Relaxed structures from a DFT study of Mg on Bi's site in SrBi2Ta2O9 (Cmc21)

They can include metastable forms and reference structures, such as a clean host or a free molecule. Learned potentials proposed many of the starting structures, and made any amorphous part.

A periodic cell (Bi15MgO72Sr8Ta16, charge -1), relaxed in r2SCAN with forces of up to 0.13 eV/Å left:
112
Lattice="0 0 -11.1166 0 11.1055 -5.5583 12.5713 -2.7764 0" pbc="T T T"
O 10.482 8.391 -15.531
O 1.667 8.345 -15.418
O 6.268 8.459 -15.114
O 8.63 4.544 -14.114
O 3.934 7.336 -14.142
Ta 10.476 4.174 -14.014
O 0.009 6.672 -14.042
Ta 2.101 6.936 -14.01
Sr 0.014 9.741 -14.001
Bi 5.029 9.609 -13.566
Bi 7.503 6.78 -13.518
Bi 4.994 3.909 -13.401
O 10.439 2.677 -12.761
O 10.432 8.225 -12.764
O 2.177 5.444 -12.738
O 1.672 2.713 -12.632
O 10.879 5.488 -12.624
O 1.707 8.266 -12.629
O 6.274 8.256 -12.359
O 6.265 5.462 -12.305
O 6.249 2.634 -12.214
O 8.619 1.014 -11.314
O 12.568 1.633 -11.322
O 3.928 3.601 -11.261
O 8.63 6.567 -11.304
O 3.954 9.327 -11.315
Ta 2.11 9.711 -11.253
O 0.019 9.976 -11.344
Sr 12.553 -1.416 -11.213
Ta 10.475 1.374 -11.238
Ta 2.115 4.112 -11.232
Sr 0.012 6.922 -11.222
Ta 10.477 6.928 -11.243
Bi 5.028 7.158 -10.762
Bi 7.476 -1.128 -10.741
Bi 7.567 4.354 -10.71
Mg 5.244 1.815 -10.507
O 2.013 0.022 -9.96
O 10.439 2.853 -9.977
O 2.135 5.596 -9.967
O 10.49 8.399 -9.975
O 10.876 0.043 -9.851
O 1.628 2.808 -9.854
O 10.914 5.596 -9.863
O 1.699 8.366 -9.861
O 6.217 0.189 -9.578
O 6.293 8.447 -9.558
O 6.271 5.678 -9.542
O 6.425 2.97 -9.409
O 3.958 1.726 -8.827
O 8.62 -1.014 -8.57
O 8.666 4.62 -8.57
O 0.001 6.659 -8.551
O 3.946 7.298 -8.557
O 12.567 -1.625 -8.476
Ta 10.46 -1.385 -8.462
Ta 2.154 1.397 -8.505
Ta 10.491 4.174 -8.461
Ta 2.105 6.938 -8.47
Sr 0.004 4.14 -8.417
Sr 0.004 9.723 -8.449
Bi 7.484 1.265 -8.017
Bi 5.094 4.048 -7.999
Bi 7.548 6.81 -7.969
Bi 5.022 9.568 -7.962
O 2.19 -0.085 -7.206
O 10.442 2.686 -7.195
O 2.113 5.465 -7.183
O 10.436 8.224 -7.206
O 10.832 -0.064 -7.06
O 1.797 2.704 -7.085
O 10.901 5.476 -7.068
O 1.679 8.252 -7.081
O 6.246 -0.068 -6.784
O 6.302 5.452 -6.794
O 6.274 8.225 -6.78
O 6.268 2.679 -6.739
O 0.004 4.363 -5.778
O 8.636 6.524 -5.783
O 12.556 7.17 -5.791
O 3.924 9.303 -5.764
O 8.61 1.021 -5.702
Sr 0.011 1.394 -5.686
Ta 10.452 1.368 -5.678
O 3.97 3.815 -5.699
Ta 2.123 4.141 -5.678
Sr 0.004 6.893 -5.657
Ta 10.48 6.915 -5.686
Ta 2.081 9.677 -5.686
Bi 7.526 -1.159 -5.189
Bi 5.009 1.598 -5.166
Bi 7.524 4.344 -5.157
Bi 5.013 7.126 -5.182
O 2.115 0.067 -4.407
O 10.5 2.854 -4.413
O 2.083 5.612 -4.4
O 10.88 0.038 -4.29
O 1.69 2.807 -4.3
O 10.896 5.59 -4.29
O 6.242 0.11 -3.989
O 6.277 5.681 -4.001
O 6.28 2.876 -3.937
O 8.618 -1.038 -3.019
O 0.002 1.129 -2.959
O 3.929 1.773 -2.983
Ta 10.457 -1.38 -2.904
Ta 2.083 1.385 -2.895
Sr 12.567 1.381 -2.883
Bi 7.464 1.254 -2.342
O 2.122 -0.104 -1.636
O 10.864 -0.071 -1.508
O 6.216 -0.103 -1.226

A periodic cell (Bi15MgO72Sr8Ta16, charge +1), relaxed in r2SCAN with forces of up to 0.26 eV/Å left:
112
Lattice="0 0 -11.1166 0 11.1055 -5.5583 12.5713 -2.7764 0" pbc="T T T"
O 10.443 8.42 -15.565
O 1.678 8.344 -15.415
O 6.337 8.496 -15.097
O 3.948 7.369 -14.103
Ta 10.481 4.185 -13.986
O 8.627 4.536 -14.042
O 0.017 6.683 -14.043
Ta 2.093 6.938 -14.004
Sr 0.023 9.74 -13.996
Bi 5.014 3.976 -13.429
Bi 7.546 6.759 -13.448
Bi 4.948 9.514 -13.418
O 10.463 2.671 -12.765
O 10.389 8.216 -12.781
O 2.184 5.447 -12.727
O 1.678 2.716 -12.627
O 10.892 5.498 -12.609
O 1.703 8.264 -12.627
O 6.261 8.216 -12.305
O 6.287 2.721 -12.214
O 6.258 5.481 -12.246
O 8.645 0.941 -11.397
O 3.953 9.319 -11.373
O 3.935 3.606 -11.256
O 0.006 4.41 -11.304
O 8.62 6.57 -11.284
O 0.028 9.985 -11.332
Sr 12.566 -1.415 -11.2
Ta 10.481 1.364 -11.234
Ta 2.107 4.119 -11.223
Sr 0.011 6.923 -11.211
Ta 10.462 6.933 -11.232
Ta 2.078 9.716 -11.242
O 6.048 0.111 -10.874
Bi 5.046 7.058 -10.754
Bi 7.706 -1.394 -10.738
Bi 7.566 4.292 -10.677
Mg 5.138 2.007 -10.591
O 1.988 0.02 -9.957
O 10.405 2.859 -9.988
O 10.488 8.418 -9.989
O 2.15 5.595 -9.948
O 10.897 5.603 -9.852
O 1.717 8.368 -9.854
O 10.878 0.055 -9.847
O 1.647 2.796 -9.845
O 6.252 5.617 -9.502
O 6.275 8.391 -9.539
O 6.43 2.895 -9.381
O 3.999 1.654 -8.851
O 8.587 -0.997 -8.718
O 12.515 -1.616 -8.474
Ta 10.478 -1.385 -8.457
Ta 2.199 1.389 -8.516
O 12.568 3.879 -8.548
Ta 10.482 4.171 -8.461
O 8.645 4.597 -8.526
O 3.938 7.326 -8.489
Sr 0.014 4.129 -8.421
Ta 2.079 6.931 -8.448
Sr 12.563 6.946 -8.442
Bi 5.148 4.042 -7.973
Bi 7.573 6.782 -7.958
Bi 4.907 9.414 -7.96
Bi 7.628 1.348 -7.728
O 2.173 -0.088 -7.214
O 10.413 2.664 -7.217
O 2.108 5.465 -7.165
O 10.446 8.216 -7.219
O 10.757 -0.074 -7.054
O 1.821 2.701 -7.092
O 10.879 5.465 -7.054
O 1.64 8.259 -7.083
O 6.275 -0.067 -6.85
O 6.301 5.486 -6.755
O 6.31 8.268 -6.763
O 6.356 2.746 -6.644
O 12.544 1.583 -5.796
O 8.613 6.6 -5.777
O 12.545 7.162 -5.778
O 3.893 9.237 -5.821
O 8.596 1.093 -5.734
Sr 0.012 1.401 -5.687
Ta 10.509 1.394 -5.653
O 3.988 3.794 -5.654
Ta 2.155 4.13 -5.67
Ta 10.486 6.911 -5.682
Ta 2.067 9.679 -5.685
Sr 0.009 6.905 -5.641
Bi 7.511 -1.197 -5.068
Bi 5.005 1.612 -5.07
Bi 7.538 4.38 -5.118
Bi 5.04 7.157 -5.142
O 2.151 0.071 -4.411
O 10.493 2.876 -4.411
O 2.086 5.602 -4.389
O 10.854 0.057 -4.284
O 1.667 2.81 -4.309
O 10.866 5.603 -4.276
O 6.245 0.103 -3.894
O 6.311 2.894 -3.892
O 6.279 5.684 -3.935
O 8.618 -1.038 -2.998
O 0.009 1.13 -2.985
O 3.923 1.823 -3.011
Ta 10.472 -1.382 -2.895
Ta 2.075 1.393 -2.89
Sr 0.009 4.164 -2.865
Bi 7.523 1.365 -2.319
O 2.118 -0.098 -1.637
O 10.897 -0.083 -1.508
O 6.093 0.013 -1.24

A periodic cell (Bi15MgO72Sr8Ta16, charge +3), relaxed in r2SCAN with forces of up to 0.32 eV/Å left:
112
Lattice="0 0 -11.1166 0 11.1055 -5.5583 12.5713 -2.7764 0" pbc="T T T"
O 10.486 8.386 -15.518
O 1.683 8.369 -15.43
O 6.185 8.827 -15.205
O 0.076 6.676 -14.071
O 3.96 7.644 -14.109
Ta 10.465 4.174 -13.998
O 8.623 4.537 -14.008
Sr 12.542 6.936 -14.024
Ta 2.065 6.971 -14.007
Bi 5.001 3.966 -13.472
Bi 7.623 6.674 -13.428
Bi 5.087 9.5 -13.436
O 2.275 5.463 -12.756
O 10.402 8.251 -12.763
O 10.516 2.691 -12.73
O 1.685 2.714 -12.647
O 10.918 5.505 -12.639
O 1.681 8.253 -12.616
O 6.31 2.705 -12.307
O 6.267 5.453 -12.258
O 6.325 8.2 -12.325
O 3.977 9.435 -11.578
Sr 12.564 -1.411 -11.258
O 8.655 0.941 -11.316
O 3.954 3.492 -11.322
O 0.064 4.385 -11.286
O 8.63 6.523 -11.32
Ta 2.041 9.729 -11.258
O 0.036 9.994 -11.314
Ta 10.504 1.358 -11.232
Ta 2.155 4.122 -11.241
Sr 0.015 6.905 -11.206
Ta 10.465 6.933 -11.249
Bi 7.669 -1.347 -11.034
Mg 5.235 1.834 -10.854
Bi 7.541 4.216 -10.714
Bi 5.061 7.04 -10.711
O 2.007 0.075 -10.018
O 10.46 2.823 -9.96
O 2.249 5.607 -9.976
O 10.447 8.394 -9.972
O 10.917 0.015 -9.86
O 10.897 5.597 -9.873
O 1.807 8.382 -9.882
O 1.75 2.812 -9.824
O 6.352 2.785 -9.489
O 6.234 5.558 -9.524
O 6.291 8.396 -9.546
O 4.707 0.294 -9.206
O 8.556 -0.966 -8.716
O 4.045 1.384 -8.578
O 0.042 6.69 -8.588
Ta 10.363 -1.36 -8.485
O 0.003 1.153 -8.478
Ta 1.925 1.353 -8.486
Ta 10.495 4.185 -8.476
O 8.639 4.544 -8.541
Ta 2.129 6.938 -8.453
O 3.984 7.376 -8.481
Sr 0.017 4.175 -8.438
Sr 0.009 9.713 -8.45
Bi 5.143 4.005 -8.019
Bi 7.594 6.722 -7.975
Bi 4.974 9.522 -7.904
Bi 7.625 1.325 -7.801
O 2.086 -0.143 -7.275
O 10.497 2.704 -7.196
O 2.131 5.454 -7.19
O 10.482 8.251 -7.184
O 10.807 -0.059 -7.095
O 1.86 2.687 -7.085
O 10.882 5.49 -7.082
O 1.664 8.252 -7.094
O 6.286 -0.122 -6.85
O 6.268 5.46 -6.801
O 6.366 8.271 -6.757
O 6.367 2.723 -6.706
O 3.9 9.267 -5.862
O 8.608 1.097 -5.819
O 0.01 4.349 -5.763
O 8.622 6.604 -5.83
O 12.556 7.154 -5.784
Sr 12.552 -1.348 -5.653
Ta 10.506 1.394 -5.681
O 4.008 3.775 -5.685
Ta 2.181 4.156 -5.665
Sr 0.011 6.91 -5.674
Ta 10.49 6.913 -5.686
Ta 2.059 9.696 -5.704
Bi 7.489 4.393 -5.16
Bi 4.994 7.241 -5.156
Bi 4.997 1.627 -5.1
Bi 7.544 -1.227 -5.043
O 2.172 0.094 -4.457
O 10.501 2.843 -4.385
O 2.217 5.651 -4.406
O 10.803 0.037 -4.305
O 1.707 2.83 -4.305
O 10.858 5.568 -4.297
O 6.283 5.781 -3.972
O 6.26 0.105 -3.92
O 6.298 2.919 -3.942
O 0.004 1.141 -3.012
O 3.958 1.797 -3.001
Ta 10.476 -1.388 -2.899
O 8.591 -1.085 -2.911
Ta 2.092 1.405 -2.905
Sr 0.005 4.152 -2.885
Bi 7.502 1.26 -2.316
O 2.112 -0.109 -1.683
O 10.89 -0.058 -1.528
O 6.227 -0.016 -0.947

A periodic cell (Bi15MgO72Sr8Ta16, atomic moments summing to 0.9 μB), relaxed in r2SCAN with forces of up to 0.20 eV/Å left:
112
Lattice="0 0 -11.1166 0 11.1055 -5.5583 12.5713 -2.7764 0" pbc="T T T"
O 10.52 8.367 -15.538
O 1.676 8.334 -15.422
O 6.274 8.506 -15.121
O 3.946 7.326 -14.152
O 8.631 4.551 -14.116
Ta 10.48 4.165 -14.012
O 0.002 6.663 -14.024
Ta 2.113 6.928 -14.013
Sr 0.018 9.722 -14.013
Bi 7.526 6.762 -13.491
Bi 5 9.614 -13.491
Bi 5.003 3.902 -13.396
O 10.392 2.662 -12.753
O 10.397 8.222 -12.773
O 2.187 5.44 -12.728
O 1.674 2.716 -12.64
O 10.875 5.483 -12.627
O 1.717 8.263 -12.637
O 6.278 8.248 -12.353
O 6.269 5.451 -12.293
O 6.246 2.611 -12.211
O 0.015 9.973 -11.36
O 8.629 0.887 -11.291
O 12.552 1.635 -11.333
O 8.628 6.554 -11.305
O 3.958 9.339 -11.333
Ta 2.101 9.71 -11.257
Sr 12.567 -1.438 -11.235
Ta 10.505 1.354 -11.242
O 3.93 3.574 -11.241
Ta 2.117 4.101 -11.23
Sr 0.021 6.92 -11.228
Ta 10.479 6.92 -11.246
Bi 5.046 7.146 -10.754
Bi 7.389 -1.029 -10.679
Bi 7.576 4.37 -10.687
Mg 5.21 1.901 -10.491
O 2.012 0.022 -9.957
O 10.426 2.828 -9.975
O 2.134 5.579 -9.96
O 10.491 8.391 -9.98
O 10.905 0.025 -9.864
O 1.602 2.794 -9.862
O 10.915 5.586 -9.873
O 1.707 8.357 -9.872
O 6.164 0.259 -9.566
O 6.299 8.457 -9.55
O 6.286 5.701 -9.536
O 6.423 3.005 -9.377
O 3.95 1.775 -8.79
O 8.611 -1.046 -8.74
O 8.671 4.628 -8.567
O 0.003 6.656 -8.552
O 12.538 -1.634 -8.462
Ta 10.493 -1.405 -8.484
Ta 2.159 1.4 -8.51
Ta 10.499 4.165 -8.465
Ta 2.108 6.935 -8.469
O 3.953 7.306 -8.547
Sr 0.011 9.714 -8.452
Sr 12.569 1.365 -8.418
Bi 7.441 1.338 -8.002
Bi 5.084 4.09 -7.982
Bi 7.582 6.812 -7.96
Bi 5.023 9.542 -7.974
O 2.191 -0.084 -7.211
O 10.43 2.68 -7.197
O 2.117 5.465 -7.181
O 10.435 8.218 -7.209
O 10.758 -0.079 -7.078
O 1.774 2.702 -7.091
O 10.908 5.468 -7.075
O 1.689 8.251 -7.086
O 6.248 -0.057 -6.782
O 6.305 5.489 -6.783
O 6.33 8.268 -6.753
O 6.259 2.71 -6.725
O 12.56 1.57 -5.799
O 8.644 6.516 -5.782
O 12.568 7.148 -5.798
O 3.933 9.3 -5.776
O 8.591 1.036 -5.683
Sr 0.002 1.393 -5.689
Ta 10.439 1.368 -5.676
O 3.963 3.81 -5.703
Ta 2.117 4.132 -5.682
Sr 0.01 6.887 -5.66
Ta 10.495 6.899 -5.693
Ta 2.091 9.674 -5.686
Bi 7.541 -1.138 -5.171
Bi 5.001 1.615 -5.152
Bi 5.028 7.137 -5.187
Bi 7.54 4.371 -5.142
O 2.107 0.057 -4.407
O 10.498 2.841 -4.406
O 2.06 5.595 -4.393
O 10.88 0.029 -4.304
O 1.686 2.795 -4.309
O 10.898 5.57 -4.297
O 6.247 0.123 -3.971
O 6.283 5.703 -3.992
O 6.292 2.88 -3.921
O 8.625 -1.024 -3.037
O 0.002 1.125 -2.961
O 3.93 1.774 -2.994
Ta 10.464 -1.388 -2.91
Ta 2.083 1.382 -2.899
Sr 0.001 4.151 -2.898
Bi 7.479 1.279 -2.376
O 2.118 -0.101 -1.633
O 10.875 -0.077 -1.521
O 6.254 -0.122 -1.238

A periodic cell (Bi15MgO72Sr8Ta16, charge +2, atomic moments summing to 0.9 μB), relaxed in r2SCAN with forces of up to 0.26 eV/Å left:
112
Lattice="0 0 -11.1166 0 11.1055 -5.5583 12.5713 -2.7764 0" pbc="T T T"
O 10.498 8.387 -15.506
O 1.716 8.359 -15.407
O 6.248 8.648 -15.225
O 0.032 6.676 -14.078
O 3.966 7.364 -14.14
Ta 10.461 4.157 -13.996
O 8.627 4.559 -14.045
Ta 2.089 6.926 -14.005
Sr 12.548 6.878 -14
Bi 5.057 4.024 -13.563
Bi 7.584 6.748 -13.449
Bi 4.948 9.506 -13.42
O 10.414 8.24 -12.759
O 10.494 2.677 -12.731
O 2.2 5.43 -12.741
O 1.682 2.7 -12.635
O 10.896 5.484 -12.626
O 1.7 8.231 -12.62
O 6.358 2.752 -12.394
O 6.277 5.469 -12.29
O 6.282 8.222 -12.315
O 3.944 9.279 -11.353
Sr 12.558 -1.413 -11.266
O 8.657 0.983 -11.337
O 3.958 3.518 -11.345
O 0.054 4.371 -11.268
O 8.631 6.545 -11.329
O 0.015 9.979 -11.335
Ta 10.496 1.35 -11.223
Ta 2.158 4.104 -11.235
Sr 0.013 6.888 -11.216
Ta 10.485 6.932 -11.245
Ta 2.071 9.695 -11.232
Bi 7.592 -1.461 -11.074
Mg 5.258 1.962 -10.993
Bi 7.578 4.296 -10.767
Bi 5.007 7.103 -10.738
O 2.152 0.069 -9.984
O 10.465 2.827 -9.953
O 2.226 5.588 -9.96
O 10.457 8.383 -9.954
O 10.906 5.592 -9.867
O 1.696 8.354 -9.861
O 10.907 -0.001 -9.843
O 1.732 2.784 -9.824
O 6.365 2.894 -9.569
O 6.268 8.408 -9.563
O 6.271 5.607 -9.532
O 4.893 0.892 -9.217
O 8.53 -1.022 -8.627
O 0.028 6.666 -8.557
Ta 10.322 -1.37 -8.477
O 0.036 1.091 -8.477
Ta 1.907 1.329 -8.474
Ta 10.498 4.183 -8.468
O 8.655 4.592 -8.547
Ta 2.099 6.937 -8.453
O 3.948 7.404 -8.512
O 4.079 1.58 -8.36
Sr 0.005 4.168 -8.441
Sr 0.01 9.728 -8.439
Bi 5.186 4.061 -8.066
Bi 7.612 6.751 -8.028
Bi 4.959 9.54 -7.95
Bi 7.589 1.282 -7.797
O 2.158 -0.157 -7.235
O 10.471 2.7 -7.198
O 2.117 5.45 -7.185
O 10.534 8.243 -7.174
O 10.832 -0.082 -7.097
O 1.814 2.676 -7.074
O 10.904 5.493 -7.067
O 1.662 8.25 -7.074
O 6.275 -0.103 -6.776
O 6.318 5.487 -6.818
O 6.362 8.29 -6.817
O 6.377 2.753 -6.747
O 8.61 1.087 -5.862
O 3.922 9.245 -5.856
O 12.543 1.566 -5.771
O 8.628 6.662 -5.824
Ta 10.517 1.384 -5.685
O 4.001 3.794 -5.683
Ta 2.18 4.132 -5.679
Sr 0.017 6.899 -5.652
Ta 10.497 6.912 -5.674
Ta 2.086 9.686 -5.687
O 0.022 9.945 -5.724
Sr 12.545 -1.375 -5.631
Bi 7.537 4.381 -5.174
Bi 7.486 -1.224 -5.139
Bi 5.02 1.617 -5.137
Bi 4.992 7.179 -5.139
O 2.139 0.063 -4.427
O 10.469 2.831 -4.393
O 2.114 5.608 -4.408
O 10.781 0.027 -4.296
O 1.699 2.814 -4.31
O 10.859 5.564 -4.297
O 6.314 2.926 -4.002
O 6.292 5.719 -3.976
O 6.255 0.094 -3.929
O 0.012 1.15 -3.002
O 3.955 1.797 -3.027
Ta 10.453 -1.389 -2.888
Ta 2.098 1.398 -2.904
Sr 0.009 4.146 -2.878
O 8.588 -1.109 -2.842
Bi 7.535 1.209 -2.301
O 2.122 -0.11 -1.661
O 10.897 -0.06 -1.518
O 6.213 -0.014 -0.963

A periodic cell (Bi15MgO72Sr8Ta16, charge +3), relaxed in r2SCAN with forces of up to 0.46 eV/Å left:
112
Lattice="0 0 -11.1166 0 11.1055 -5.5583 12.5713 -2.7764 0" pbc="T T T"
O 10.419 8.397 -15.535
O 1.728 8.322 -15.408
O 6.337 8.455 -15.081
O 3.984 7.358 -14.066
O 12.556 3.903 -14.046
O 8.579 4.227 -13.95
Ta 10.545 4.173 -13.999
Ta 2.156 6.942 -13.989
Sr 0.025 9.72 -13.999
Bi 4.961 9.604 -13.569
Bi 7.511 6.734 -13.54
Bi 4.939 3.916 -13.321
O 10.486 2.637 -12.749
O 2.205 5.458 -12.696
O 10.401 8.225 -12.748
O 1.676 2.705 -12.641
O 10.829 5.48 -12.603
O 1.678 8.264 -12.636
O 6.303 8.249 -12.395
O 6.278 2.584 -12.26
O 6.226 5.484 -12.287
O 3.932 9.313 -11.427
O 8.605 1.133 -11.26
O 3.941 3.525 -11.282
O 0.041 4.38 -11.305
O 12.567 7.183 -11.315
Sr 0.008 1.353 -11.178
Ta 10.453 1.382 -11.187
Ta 2.091 4.109 -11.212
O 8.601 6.612 -11.243
Sr 0.013 6.918 -11.21
Ta 10.463 6.928 -11.216
Ta 2.09 9.706 -11.248
Bi 4.999 7.127 -10.852
Bi 7.59 4.448 -10.635
Bi 7.591 -1.09 -10.534
Mg 5.199 1.935 -10.458
O 10.449 8.403 -9.957
O 2.075 0.022 -9.922
O 10.518 2.86 -9.938
O 2.218 5.561 -9.908
O 1.731 8.341 -9.868
O 10.866 0.036 -9.843
O 1.644 2.783 -9.84
O 10.904 5.59 -9.836
O 6.178 0.242 -9.671
O 6.197 8.552 -9.736
O 6.242 5.751 -9.522
O 6.39 3.064 -9.379
O 3.992 1.785 -8.708
O 8.597 -1.006 -8.615
O 12.517 -1.647 -8.5
Ta 2.192 1.412 -8.485
O 8.656 4.603 -8.509
O 0.071 6.677 -8.526
O 3.958 7.448 -8.511
Ta 10.52 -1.402 -8.441
Sr 12.565 1.363 -8.418
Ta 10.493 4.196 -8.436
Ta 2.061 6.93 -8.443
Sr 0.039 9.696 -8.438
Bi 7.44 1.348 -7.999
Bi 5.046 4.135 -8.033
Bi 7.611 6.867 -7.957
Bi 4.902 9.327 -8.04
O 2.135 -0.053 -7.171
O 10.525 2.693 -7.185
O 10.505 8.194 -7.207
O 1.746 2.717 -7.084
O 2.178 5.477 -7.125
O 1.69 8.268 -7.065
O 10.831 -0.08 -7.045
O 10.934 5.466 -7.045
O 6.256 -0.103 -6.761
O 6.294 5.496 -6.782
O 6.265 8.238 -6.82
O 6.24 2.762 -6.737
O 8.583 1.092 -5.863
O 8.628 6.545 -5.858
O 3.946 9.32 -5.833
Sr 0.022 1.377 -5.704
Ta 10.405 1.378 -5.692
Ta 2.06 4.13 -5.651
O 0.028 4.333 -5.715
Ta 10.493 6.936 -5.681
O 12.549 7.129 -5.672
Ta 2.103 9.686 -5.662
O 3.941 3.648 -5.63
Sr 0.01 6.902 -5.633
Bi 7.564 -1.353 -5.479
Bi 7.563 4.417 -5.284
Bi 4.974 1.778 -5.188
Bi 5.075 7.142 -5.175
O 2.101 0.032 -4.357
O 10.477 2.817 -4.392
O 10.723 0.03 -4.258
O 1.679 2.756 -4.277
O 2.109 5.574 -4.344
O 10.761 5.57 -4.258
O 6.356 2.889 -3.951
O 6.335 5.682 -4.026
O 6.96 0.104 -3.724
O 12.517 -1.623 -2.963
O 8.464 -1.541 -3.001
O 3.974 1.77 -2.964
Ta 10.621 -1.401 -2.892
Ta 2.155 1.391 -2.882
Sr 12.563 1.388 -2.87
O 7.451 -0.653 -2.532
Bi 7.877 2.039 -2.468
O 2.035 -0.085 -1.602
O 10.752 -0.098 -1.488

A periodic cell (Bi15MgO72Sr8Ta16, charge -1), relaxed in r2SCAN with forces of up to 0.16 eV/Å left:
112
Lattice="0 0 -11.1166 0 11.1055 -5.5583 12.5713 -2.7764 0" pbc="T T T"
O 10.447 8.411 -15.55
O 1.677 8.376 -15.417
O 6.286 8.416 -15.132
O 12.559 3.913 -14.102
O 8.618 4.559 -14.113
O 3.936 7.319 -14.138
Ta 10.462 4.183 -14.023
Ta 2.092 6.951 -14.029
Sr 0.005 9.743 -13.999
Bi 5.04 9.583 -13.578
Bi 5.012 3.95 -13.473
Bi 7.521 6.76 -13.543
O 10.445 2.683 -12.77
O 2.084 5.468 -12.759
O 10.46 8.227 -12.772
O 1.686 2.718 -12.627
O 10.873 5.487 -12.624
O 1.69 8.268 -12.633
O 6.337 2.693 -12.35
O 6.28 8.248 -12.359
O 6.253 5.477 -12.333
O 3.949 3.8 -11.386
O 8.582 1.049 -11.29
O 12.553 1.619 -11.297
O 8.62 6.583 -11.345
O 12.564 7.185 -11.316
O 3.94 9.35 -11.347
Ta 2.096 9.707 -11.25
Sr 12.564 -1.378 -11.204
Ta 10.443 1.384 -11.238
Ta 2.123 4.146 -11.243
Sr 0.002 6.918 -11.219
Ta 10.471 6.929 -11.244
Mg 5.731 1.514 -10.83
Bi 7.551 4.345 -10.75
Bi 5.025 7.135 -10.774
Bi 7.536 -1.218 -10.741
O 2.1 0.062 -9.959
O 10.432 2.874 -9.985
O 2.125 5.63 -9.975
O 10.462 8.416 -9.988
O 10.843 0.06 -9.85
O 10.874 5.607 -9.853
O 1.689 8.376 -9.859
O 1.721 2.826 -9.843
O 6.267 0.084 -9.566
O 6.264 5.656 -9.584
O 6.279 8.43 -9.565
O 6.408 2.871 -9.532
O 8.616 -1.041 -8.568
O 12.549 -1.618 -8.545
Ta 10.477 -1.381 -8.462
Ta 2.153 1.409 -8.471
O 12.562 3.906 -8.547
Ta 10.472 4.181 -8.46
O 8.635 4.596 -8.548
Ta 2.098 6.957 -8.462
O 3.936 7.346 -8.542
Sr 12.568 1.381 -8.444
O 3.967 1.766 -8.434
Sr -0.001 9.733 -8.444
Bi 5.057 3.9 -8.081
Bi 7.534 1.207 -8.004
Bi 7.519 6.764 -7.984
Bi 5.017 9.57 -7.949
O 2.088 -0.087 -7.2
O 10.431 2.682 -7.21
O 2.103 5.465 -7.201
O 10.438 8.224 -7.22
O 10.847 -0.062 -7.065
O 1.672 2.717 -7.073
O 10.891 5.487 -7.065
O 1.67 8.266 -7.073
O 6.261 -0.093 -6.787
O 6.304 2.673 -6.779
O 6.257 5.45 -6.802
O 6.29 8.253 -6.777
O 8.611 0.997 -5.75
O 12.551 1.629 -5.757
O 3.932 3.754 -5.766
O 8.622 6.55 -5.793
O 12.564 7.201 -5.766
O 3.926 9.31 -5.795
Sr 12.566 -1.396 -5.669
Ta 10.456 1.377 -5.68
Ta 2.099 4.143 -5.696
Sr 12.568 4.145 -5.653
Ta 10.466 6.93 -5.69
Ta 2.086 9.714 -5.685
Bi 7.522 -1.217 -5.201
Bi 5.013 1.575 -5.221
Bi 7.512 4.339 -5.224
Bi 5.019 7.095 -5.212
O 2.093 0.077 -4.413
O 10.439 2.865 -4.424
O 2.105 5.626 -4.423
O 10.865 0.053 -4.286
O 1.672 2.825 -4.294
O 10.873 5.61 -4.295
O 6.253 0.089 -4.001
O 6.304 2.841 -4.011
O 6.267 5.65 -4.022
O 12.559 -1.63 -2.957
O 8.605 -1.032 -3.012
O 3.932 1.774 -3.019
Ta 10.454 -1.377 -2.906
Ta 2.089 1.408 -2.908
Sr 12.559 1.395 -2.868
Bi 7.508 1.239 -2.463
O 2.116 -0.095 -1.647
O 10.831 -0.063 -1.502
O 6.23 -0.019 -1.181
